Simulation summary

Q: What does SevenNet-l3i5 (machine-learned potential) give for L12 Pt3Ga in Pm-3m?
A: The shear modulus (Hill average) is 60.87 GPa, the Young's modulus (Hill average) is 167.0 GPa, the elastic constant C11 is 285.4 GPa, the elastic constant C12 is 182.4 GPa, the elastic constant C44 is 68.08 GPa and the Poisson's ratio (Hill average) is 0.372.

Task: estimate the DFT (LDA) result for FeSi-type RuSi in P213.
Answer: shear modulus (Hill average) 111.8 GPa, Young's modulus (Hill average) 290.3 GPa, elastic constant C11 339.6 GPa, elastic constant C12 190.0 GPa and elastic constant C44 146.4 GPa

Q: What does PET-OMat-S (machine-learned potential) give for RhRu5NbTa in Pmm2?
A: The shear modulus (Hill average) is 114.0 GPa and the Young's modulus (Hill average) is 297.1 GPa.

Q: What does MACE-MPA-0 (machine-learned potential) give for ordered IrGe0.125Si0.875 in R3?
A: The shear modulus (Hill average) is 105.1 GPa, the Young's modulus (Hill average) is 279.9 GPa, the elastic constant C11 is 423.9 GPa, the elastic constant C12 is 205.7 GPa, the elastic constant C13 is 201.9 GPa and the elastic constant C33 is 423.6 GPa.

Task: estimate the DFT-PBEsol result for CdZnSe2 in P3m1.
Answer: shear modulus (Hill average) 19.97 GPa, Young's modulus (Hill average) 53.65 GPa, elastic constant C11 82.22 GPa, elastic constant C12 44.76 GPa and elastic constant C13 38.99 GPa

Task: estimate the PET-OMAD-S (machine-learned potential) result for ordered InP0.25Sb0.75 in Pmm2.
Answer: shear modulus (Hill average) 20.49 GPa, Young's modulus (Hill average) 53.49 GPa, Poisson's ratio (Hill average) 0.305, Vickers hardness (empirical estimate) 3.094 GPa, longitudinal speed of sound in a polycrystal 3.630 km/s and transverse speed of sound in a polycrystal 1.922 km/s

Task: estimate the MACE-MPA-0 (machine-learned potential) result for CsGeI2Br in P4/mmm.
Answer: shear modulus (Hill average) 11.49 GPa, Young's modulus (Hill average) 28.97 GPa, elastic constant C11 43.79 GPa, elastic constant C12 7.66 GPa, elastic constant C13 9.95 GPa and elastic constant C33 38.95 GPa

Q: What does PET-OMat-S (machine-learned potential) give for NbZr2C in P6_3/mmc?
A: The shear modulus (Hill average) is 25.30 GPa, the Young's modulus (Hill average) is 71.52 GPa, the elastic constant C11 is 190.8 GPa, the elastic constant C12 is 162.9 GPa, the elastic constant C13 is 76.26 GPa and the elastic constant C33 is 227.8 GPa.

Q: What does PET-OMAD-S (machine-learned potential) give for ordered Nb0.5Ta0.5Si in Amm2?
A: The shear modulus (Hill average) is 55.74 GPa, the Young's modulus (Hill average) is 151.0 GPa, the Poisson's ratio (Hill average) is 0.354, the longitudinal speed of sound in a polycrystal is 5.318 km/s, the transverse speed of sound in a polycrystal is 2.525 km/s and the elastic Debye temperature is 337.9 K.

Task: estimate the EAM (force field) result for Co3Cu in Pmmm.
Answer: shear modulus (Hill average) 62.02 GPa, Young's modulus (Hill average) 165.3 GPa, Poisson's ratio (Hill average) 0.333, longitudinal speed of sound in a polycrystal 5.296 km/s, transverse speed of sound in a polycrystal 2.651 km/s and elastic Debye temperature 394.4 K

Q: What does DFT-r2SCAN give for GaIn2As3 in P3m1 (on the lattice of In2GaP3)?
A: The shear modulus (Hill average) is 32.51 GPa, the Young's modulus (Hill average) is 87.67 GPa, the elastic constant C11 is 145.4 GPa, the elastic constant C12 is 71.70 GPa and the elastic constant C13 is 67.14 GPa.

Q: What does PET-OMat-S (machine-learned potential) give for TaV4RuO12 in Cmmm?
A: The shear modulus (Hill average) is 96.90 GPa, the Young's modulus (Hill average) is 250.6 GPa, the Poisson's ratio (Hill average) is 0.293, the longitudinal speed of sound in a polycrystal is 7.562 km/s, the transverse speed of sound in a polycrystal is 4.090 km/s and the elastic Debye temperature is 614.9 K.

Q: What does MACE-MPA-0 (machine-learned potential) give for PbCd2S3 in Cc (Cc order)?
A: The shear modulus (Hill average) is 5.55 GPa, the Young's modulus (Hill average) is 15.78 GPa, the highest zone-centre vibration of the computed cell is 251.2 cm⁻¹, the energy relative to the Imm2 order is -1.223 meV/atom, the Poisson's ratio (Hill average) is 0.422 and the longitudinal speed of sound in a polycrystal is 2.849 km/s.

Q: What does MACE-MPA-0 (machine-learned potential) give for Nb2LaKO6 in P4/mmm?
A: The shear modulus (Hill average) is 65.33 GPa, the Young's modulus (Hill average) is 174.4 GPa, the elastic constant C11 is 311.4 GPa, the elastic constant C12 is 99.56 GPa, the elastic constant C13 is 106.7 GPa and the elastic constant C33 is 338.3 GPa.

Q: What does DFT-PBEsol give for Zn2Nb in Fd-3m?
A: The shear modulus (Hill average) is 96.12 GPa, the Young's modulus (Hill average) is 240.3 GPa, the elastic constant C11 is 296.1 GPa, the elastic constant C12 is 92.40 GPa, the elastic constant C44 is 92.48 GPa and the Poisson's ratio (Hill average) is 0.250.

Q: What does PET-OMat-S (machine-learned potential) give for ordered ZnS0.8Te0.2 in I-4m2?
A: The shear modulus (Hill average) is 29.10 GPa, the Young's modulus (Hill average) is 75.44 GPa, the elastic constant C11 is 110.6 GPa, the elastic constant C12 is 25.86 GPa, the elastic constant C13 is 49.58 GPa and the elastic constant C33 is 84.73 GPa.

Task: estimate the DFT-r2SCAN result for cubic ZnTe.
Answer: shear modulus (Hill average) 25.92 GPa, Young's modulus (Hill average) 66.26 GPa, elastic constant C11 72.32 GPa, elastic constant C12 38.58 GPa and elastic constant C44 34.56 GPa
Experiment gives it a shear modulus of 23.4 GPa, a Young's modulus of 61.1 GPa, a C11 of 72.2 GPa (cubic), a C12 of 40.8 GPa (zincblende, 298 K) and a C44 of 30.8 GPa (cubic).

Task: estimate the PET-MAD-S 1.6 (machine-learned potential) result for W2MoS9 in Cmmm.
Answer: shear modulus (Hill average) 37.67 GPa and Young's modulus (Hill average) 97.55 GPa

Q: What does GFN1-xTB (tight binding) give for wurtzite AlP?
A: The shear modulus (Hill average) is 37.04 GPa, the Young's modulus (Hill average) is 94.19 GPa, the elastic constant C11 is 122.7 GPa, the elastic constant C12 is 48.27 GPa, the elastic constant C13 is 33.95 GPa and the elastic constant C33 is 140.7 GPa.

Task: estimate the PET-MAD-S 1.6 (machine-learned potential) result for ordered Mg0.5Zn0.5O in P3m1.
Answer: shear modulus (Hill average) 45.06 GPa, Young's modulus (Hill average) 121.3 GPa and energy relative to the Pmn21 structure -28.08 meV/atom

Task: estimate the SevenNet-l3i5 (machine-learned potential) result for ZrHf4CN4 in R3m.
Answer: shear modulus (Hill average) 129.9 GPa, Young's modulus (Hill average) 333.9 GPa, elastic constant C11 430.4 GPa, elastic constant C12 174.1 GPa, elastic constant C13 183.2 GPa and elastic constant C33 393.8 GPa

Q: What does MACE-MPA-0 (machine-learned potential) give for In2CdS4 in I-4?
A: The shear modulus (Hill average) is 16.96 GPa, the Young's modulus (Hill average) is 43.04 GPa, the elastic constant C11 is 39.93 GPa, the elastic constant C12 is 24.24 GPa, the elastic constant C13 is 25.91 GPa and the elastic constant C33 is 49.72 GPa.

Q: What does PET-MAD-S 1.6 (machine-learned potential) give for fluorite-type Ga2Pt in Fm-3m?
A: The shear modulus (Hill average) is 9.05 GPa, the Young's modulus (Hill average) is 26.41 GPa, the elastic constant C11 is 123.7 GPa, the elastic constant C12 is 101.6 GPa and the elastic constant C44 is 7.91 GPa.

Task: estimate the rev-vdW-DF2 result for Sc3GaC in Pm-3m.
Answer: shear modulus (Hill average) 87.20 GPa, Young's modulus (Hill average) 204.5 GPa, elastic constant C11 238.0 GPa, elastic constant C12 37.32 GPa, elastic constant C44 79.38 GPa and Poisson's ratio (Hill average) 0.173

Task: estimate the MACE-MPA-0 (machine-learned potential) result for Zr5NbN6 in P-3m1.
Answer: shear modulus (Hill average) 116.5 GPa, Young's modulus (Hill average) 303.7 GPa, elastic constant C11 403.0 GPa, elastic constant C12 169.8 GPa, elastic constant C13 198.0 GPa and elastic constant C33 385.5 GPa

Task: estimate the Tersoff (force field) result for Si in Ia-3.
Answer: shear modulus (Hill average) 41.74 GPa, Young's modulus (Hill average) 109.3 GPa, energy relative to the Cmcm structure 48.28 meV/atom, Poisson's ratio (Hill average) 0.310, Vickers hardness (empirical estimate) 6.303 GPa and longitudinal speed of sound in a polycrystal 7.717 km/s
Experimentally, Si (Fd-3m) has a shear modulus of 68.1 GPa (Voigt average of single-crystal constants), a Young's modulus of 161 GPa (polycrystal) and a longitudinal speed of sound of 8.43 km/s (approximate, anisotropic). Experimentally, Si (cubic, Fd-3m) has a Knoop hardness of 1150 kgf/mm² (298 K). Experimentally, Si (diamond cubic, Fd-3m) has a Poisson's ratio of 0.28 (300 K, (100) orientation).

Task: estimate the SevenNet-0 (machine-learned potential) result for Nb2S5 in I4/mmm.
Answer: shear modulus (Hill average) 20.24 GPa, Young's modulus (Hill average) 55.20 GPa, elastic constant C11 118.9 GPa, elastic constant C12 81.06 GPa, elastic constant C13 52.18 GPa and elastic constant C33 62.46 GPa

Task: estimate the MACE-MPA-0 (machine-learned potential) result for Zr2CB in P4/mmm (on the lattice of Zr2CN).
Answer: shear modulus (Hill average) 158.1 GPa, Young's modulus (Hill average) 404.5 GPa, elastic constant C11 492.6 GPa, elastic constant C12 249.6 GPa, elastic constant C13 161.7 GPa and elastic constant C33 614.2 GPa

Task: estimate the vdW-DF2 result for PbSiO3 in Pm-3m.
Answer: shear modulus (Hill average) 102.4 GPa, Young's modulus (Hill average) 258.0 GPa, elastic constant C11 231.4 GPa, elastic constant C12 152.0 GPa and elastic constant C44 189.2 GPa
Experiment gives PbSiO3 (amorphous) a Young's modulus of 44.08 GPa.

Task: estimate the PET-MAD-S 1.6 (machine-learned potential) result for In7P6As in Cm.
Answer: shear modulus (Hill average) 28.94 GPa, Young's modulus (Hill average) 75.36 GPa, Poisson's ratio (Hill average) 0.302, Vickers hardness (empirical estimate) 4.370 GPa, longitudinal speed of sound in a polycrystal 4.590 km/s and transverse speed of sound in a polycrystal 2.445 km/s

Task: estimate the PET-OMat-S (machine-learned potential) result for AlTlPAs in Cc.
Answer: shear modulus (Hill average) 30.83 GPa, Young's modulus (Hill average) 78.28 GPa, Poisson's ratio (Hill average) 0.270, longitudinal speed of sound in a polycrystal 4.230 km/s, transverse speed of sound in a polycrystal 2.376 km/s and elastic Debye temperature 267.0 K

Task: estimate the MACE-MPA-0 (machine-learned potential) result for Al6N5Sb in Cm.
Answer: shear modulus (Hill average) 49.78 GPa, Young's modulus (Hill average) 127.4 GPa, Poisson's ratio (Hill average) 0.280, longitudinal speed of sound in a polycrystal 6.744 km/s, transverse speed of sound in a polycrystal 3.731 km/s and elastic Debye temperature 517.4 K